{"formula": "sphalerite-type cadmium(II) telluride", "xc": "G0W0 with spin-orbit coupling", "calculated energy band gap [eV]": 1.65, "experimental value": "band gap = 1.49 eV (300 K)"}
{"formula": "BaCdO2", "sg": "Pnma", "xc": "hybrid DFT (HSE06)", "net magnetic moment μ [μB/atom]": 0.00}
{"formula": "copper aluminum sulfide", "sg": "P-4m2", "xc": "DFT (r2SCAN)", "calculated minimum direct band gap [eV]": 1.92, "experimental value": "CuAlS2 (chalcopyrite, I-42d): band gap = 3.5 eV (298 K)"}
{"formula": "CaThV2O8", "sg": "I-4m2", "xc": "r2SCAN+U", "net magnetic moment μ [μB/atom]": 0.00}
{"formula": "Cu4SnP10", "sg": "R3m", "xc": "hybrid DFT (HSE06)", "average volume per atom [Å³ per atom]": 18.4}
{"formula": "RaIn4Se7", "sg": "C2/c", "xc": "hybrid DFT (HSE06)", "calculated energy band gap [eV]": 1.51}
{"formula": "stibiocolumbite (NbSbO4)", "xc": "DFT (r2SCAN)", "volumetric mass density [g/cm^3]": 5.66, "energy relative to the most stable decomposition products [meV atom⁻¹]": -32, "cohesive energy [eV/atom]": 5.69, "experimental value": "density = 5.68 g/cm³ (stibiocolumbite)"}
{"formula": "Ir3Ga3Ge4", "sg": "Im-3m", "case": "(211) facet", "xc": "DFT (r2SCAN)", "surface energy γ [J/m2]": 1.28}
{"formula": "Lu2Sc3O7", "sg": "C2/m", "xc": "DFT (r2SCAN)", "incompressibility [GPa]": 191}
{"formula": "KScVO4F", "sg": "Pna21", "xc": "DFT (r2SCAN)", "volumetric mass density [g/cm^3]": 2.74, "energy relative to the most stable decomposition products [meV atom⁻¹]": -14, "cohesive energy [eV/atom]": 5.86}
{"formula": "Ru3OsSi4", "sg": "Im-3m", "xc": "DFT (PBEsol)", "average volume per atom [Å³ per atom]": 12.4}
{"formula": "Rb2Hg6S7", "sg": "P4_2nm", "xc": "hybrid DFT (HSE06)", "calculated minimum direct band gap [eV]": 1.52}
{"formula": "Cr3Al2Ge4", "sg": "C2", "xc": "DFT (r2SCAN)", "E_form [eV/atom]": 0.03}
{"formula": "Na7As", "sg": "P4/mmm", "xc": "DFT (r2SCAN)", "average volume per atom [Å³ per atom]": 29.7}
{"formula": "LiMgGa10O16", "sg": "C2221", "case": "wavelength: 633, thickness: 10", "xc": "DFT (r2SCAN)", "CIELAB a*": -5, "CIELAB b*": -12, "C* value in CIELAB colour space": 13, "solar-weighted absorptance of a planar surface [%]": 71, "visible light transmittance of a film 10 nm thick [%]": 98, "spectral bandwidth of optical hyperbolicity [eV]": 0.00}
{"formula": "TlV3O8", "sg": "P2_1/m", "xc": "DFT (r2SCAN)", "volumetric mass density [g/cm^3]": 4.92, "energy relative to the most stable decomposition products [meV atom⁻¹]": -5, "cohesive energy [eV/atom]": 5.57}
{"formula": "YbRuSi3", "sg": "I4mm", "xc": "DFT (r2SCAN)", "volumetric mass density [g/cm^3]": 7.11, "energy relative to the most stable decomposition products [meV atom⁻¹]": 56, "cohesive energy [eV/atom]": 5.07, "D(E_F) [per eV per atom]": 0.59}
{"formula": "monoclinic zinc tungsten oxide", "xc": "hybrid DFT (HSE06)", "lattice contribution to the thermal conductivity at room temperature, maximum over all directions (Boltzmann transport, HSE06) [W/mK]": 5.54}
{"formula": "In4Sn", "sg": "I4/m", "xc": "r2SCAN+rVV10", "net magnetic moment μ [μB/atom]": 0.00}
{"formula": "Sc4Ga4Ti7GeNb4Sb4O48", "sg": "Cm", "case": "(100) facet", "xc": "DFT (r2SCAN)", "surface energy γ [J/m2]": 1.10}
{"formula": "Cu2MgO4", "sg": "Pbcm", "xc": "r2SCAN with the gap of HSE06, with independent particles", "extinction coefficient κ of the film at a wavelength of 365 nm": 2.01, "index of refraction of the film at 365 nm": 3.54}
{"formula": "GeW18O38", "sg": "P3", "xc": "r2SCAN+U", "incompressibility [GPa]": 232}
{"formula": "PbSn3O8", "sg": "P2", "case": "carriers: both", "xc": "HSE06 with spin-orbit coupling where it matters, averaged at 300 K, over all directions", "average hole effective mass (HSE06) [m0]": 3.88}
{"formula": "BaOs2As2", "sg": "I4/mmm", "xc": "revTPSS", "average volume per atom [Å³ per atom]": 21.1}
{"formula": "TiSn5O3", "sg": "P2_1", "xc": "DFT (r2SCAN)", "E_form [eV/atom]": -1.29}
{"formula": "Zr3GaO", "sg": "Cmcm", "xc": "linear response in r2SCAN", "electron-phonon coupling constant": 0.46}
{"formula": "ZnGa4ON4", "sg": "R3m", "xc": "DD-RSH-CAM with spin-orbit coupling", "calculated smallest vertical gap relative to the band gap E_g, both from DD-RSH-CAM [eV]": 0.00}
{"formula": "beta-lead(IV) oxide", "sg": "P4_2/mnm", "xc": "hybrid DFT (HSE06)", "average volume per atom [Å³ per atom]": 13.9, "experimental value": "volume = 13.88 Å³/atom (diffraction)"}
{"formula": "GaSe3", "sg": "P-1", "case": "temperature: 900, bands: hse06, carriers: holes, doping: 19", "xc": "r2SCAN's bands fitted to HSE06's (with spin-orbit coupling)", "bandgap of the input band structure (HSE06 with SOC) [eV]": 2.35}
{"formula": "Ti7O11", "sg": "C2/m", "xc": "DFT (r2SCAN)", "remark": "the magnetic order is undecided", "net magnetic moment μ [μB/atom]": 0.00}
{"formula": "Al2CrV3O12", "sg": "C2/m", "xc": "r2SCAN+U", "remark": "the magnetic order is undecided", "net magnetic moment μ [μB/atom]": 0.17}
{"formula": "Gd5Ti2TaO14", "sg": "P1", "xc": "r2SCAN, with HSE06's ε∞", "maximum zone-center phonon frequency with LO-TO splitting [cm⁻¹]": 827, "greatest of the three principal refractive indices": 2.13}